Computed values

Crystal; Symmetry; System; Method; Remark; Result; experiment
ZnPt3O7; Pnma; -; r2SCAN+U; -; mean atomic volume 11.8 A^3/atom; -
GeO2; I41/amd; -; hybrid DFT (HSE06); -; "calculated min. direct gap 5.21 eV; calculated band gap including spin-orbit coupling 4.56 eV; mass density 5.62 g cm⁻³; energy relative to competing phases 67 meV atom⁻¹"; "GeO2 (phase not stated): density = 4.228 g/cm³ (given as specific gravity); GeO2 (rutile, P42/mnm): band gap = 4.6 eV (single crystal, spectroscopic ellipsometry), optical gap = 5.35 eV (direct-allowed transition)"
iridium gallium germanide Ir2GaGe; Pmn2_1; -; r2SCAN+rVV10; -; "mass density 14.13 g cm⁻³; energy relative to competing phases 87 meV atom⁻¹; cohesive energy (E_coh) 5.87 eV/atom; Fermi-level density of states 0.50 per eV per atom"; -
BaMg2Bi2; Pnma; (012) surface; DFT (r2SCAN); -; surface energy per unit area 0.54 J m-2; -
beta-GaSe; -; -; hybrid DFT (HSE06); -; "calculated min. direct gap 1.67 eV; calculated band gap including spin-orbit coupling 1.65 eV"; smallest direct gap = 1.97 eV (powder, diffuse reflectance), band gap = 2.0 eV
copper palladium oxide Cu2PdO2; P2/m; -; r2SCAN+U; -; magnetic moment per atom 0.00 Bohr magnetons per atom; -
copper niobium oxide CuNb3O8; P2_1/c; (101) surface plane; DFT (r2SCAN); -; surface energy per unit area 0.83 J m-2; -
niobium vanadium oxide Nb6V3O11; C2; -; r2SCAN+DMFT at 600 K with no U on the anions, paramagnetic, at long wavelengths; -; DMFT refractive index n in the long-wavelength limit 3.32; -
CdSb2I2; R-3m; temperature: 900, bands: hse06, carriers: electrons, doping: 19; AMSET without the carriers' screening of phonons (r2SCAN's bands fitted to HSE06's, with spin-orbit coupling); -; "thermoelectric power from AMSET for 10¹⁹ electrons/cm³ at 900 K -453 μV/K; AMSET-calculated power factor (PF) at 900 K, maximised over electron concentration 13.1 μW/(cm K²); AMSET power factor at 900 K and optimal electron doping along the most favourable axis 16.9 μW/(cm K²); AMSET peak σS² along the most favourable axis divided by σS² along the least favourable axis at equal n-type doping and 900 K 3.1; peak dimensionless figure of merit for electron carriers at 900 K with an assumed phonon thermal conductivity κ_ph 0.78"; -
ZrAgBi intermetallic; P4/nmm; -; rev-vdW-DF2; -; "rigidity modulus 16.2 GPa; Young's modulus (Y) 45.9 GPa"; -
tetragonal Fe3B; I-4; (310) surface; DFT (r2SCAN); -; surface energy per unit area 2.61 J m-2; -
indium gallium selenide InGaSe3; P3m1; -; evGW0 from r2SCAN; -; evGW0 direct band gap 1.65 eV; -
BaTiSi2O7; P4bm; (001) surface; DFT (r2SCAN); may be polar; surface energy per unit area 1.09 J m-2; -
MoPt2-type CrNi2; Immm; -; DFT (r2SCAN); -; incompressibility 182 GPa; -
Li4La3Pt4 intermetallic; Immm; -; DFT (r2SCAN); -; incompressibility 66 GPa; -
Ca2AgNi2V2O8(AsO4); P21/c; -; r2SCAN+U; -; incompressibility 100 GPa; -
GeBr4; I-43m; -; r2SCAN+rVV10; -; mean atomic volume 39.2 A^3/atom; GeBr4 (P21/c): volume = 34.68 Å³/atom (93 K, diffraction)
Ti10SiO22; C2; -; r2SCANh; -; "calculated min. direct gap 3.84 eV; mass density 3.92 g cm⁻³; energy relative to competing phases 36 meV atom⁻¹"; -
wurtzite MgS; P6_3mc; temperature: 300; r2SCAN+rVV10; -; c-axis phonon thermal conductivity κ_ph at room temperature (Boltzmann transport equation, r²SCAN meta-GGA) 40.40 W m-1 K-1; -
ScPd2Au; P4/mmm; spin-orbit: if heavy; the Boltzmann equation for a metal (on r2SCAN's electron-phonon coupling, with PBEsol's spin-orbit correction); -; "electron-phonon resistivity ρ_e-ph at room temperature 15.67 μΩ-cm; electrical resistivity due to phonon scattering at room temperature in the direction of highest conductivity (r²SCAN plus any spin-orbit coupling correction) 12.32 μΩ-cm; resistivity along the most resistive direction divided by that along the least resistive (r²SCAN, any spin-orbit correction included) 1.47; electron mean free path λ at room temperature (r2SCAN, with any SOC correction) 40.8 nm; Drude momentum relaxation time of electrons at room temperature in r2SCAN, with any spin-orbit coupling correction included 43.1 fs; electrical resistivity of a square nanowire 8 nm wide at room temperature (r2SCAN, with any SOC correction) 31.6 μΩ-cm"; -
ErCu3FeTi3O12; R-3; -; r2SCAN+U; 4f levels left out; calculated band gap 1.48 eV; -
Cs5ScWO4(BO3)2; P2_1; -; DFT (r2SCAN); -; "rigidity modulus 6 GPa; Young's modulus (Y) 16 GPa"; -
CaCrP2O7; P2_1/c; -; r2SCAN+U; the magnetic order is undecided; magnetic moment per atom 0.00 Bohr magnetons per atom; -
AlV3O6F2; Pmma; -; r2SCAN+U; the magnetic order is undecided; "maximum magnetic moment on an individual atom 1.43 μ_B; volume magnetization μ_0M 0.39 T; energy by which FM order is favored over the best competing order 0.0 meV per magnetic atom"; -